YAlO3 (R-3c), +2.25% biaxial strain in the (0001) plane by DFT (PBE) => volume 10.8 A^3/atom [experimental value: unstrained YAlO3 (P63/mmc): volume = 12.34 Å³/atom (diffraction)]
cobalt nickel silicide (CoNiSi₄) (#123), -0.75% [100] uniaxial strain by SevenNet-0 (machine-learned potential) => elastic strain energy 0.139 meV per atom, axial stress under uniaxial loading (tensile positive) -0.416 GPa
V-Fe compound VFe₂ (#164) by DFT (PBEsol) => computed VBM–CBM gap 0.00 eV
SnPtS₂Se₂, 2D sheet, uniaxial ΔL/L0 = +1% along the in-plane direction orthogonal to a shortest lattice vector by DFT (PBEsol) (remark: doubtful) => conduction band minimum below the vacuum level 4.57 eV
Cs₃PBr₆ (#225) by vdW-DF-cx => electron band mass 0.51 mₑ
ordered LiGa₀.₅In₀.₅I₃ (#225) by PET-OMat-S (machine-learned potential) => formation enthalpy -0.60 eV per atom
AsSbSTe2, sheet by DFT (PBEsol) => mean nearest-neighbour distance 2.779 Å, thickness excluding van der Waals radii 6.878 Å, a-axis length 3.986 Å, mean As-site bond distance (CN = 6) 2.876 Å
Ag2CuIn (P3m1), at 6 GPa by DFT (PBE) => density of electronic states g(E) within roughly 0.4 eV on either side of the Fermi level 0.288 states/eV per atom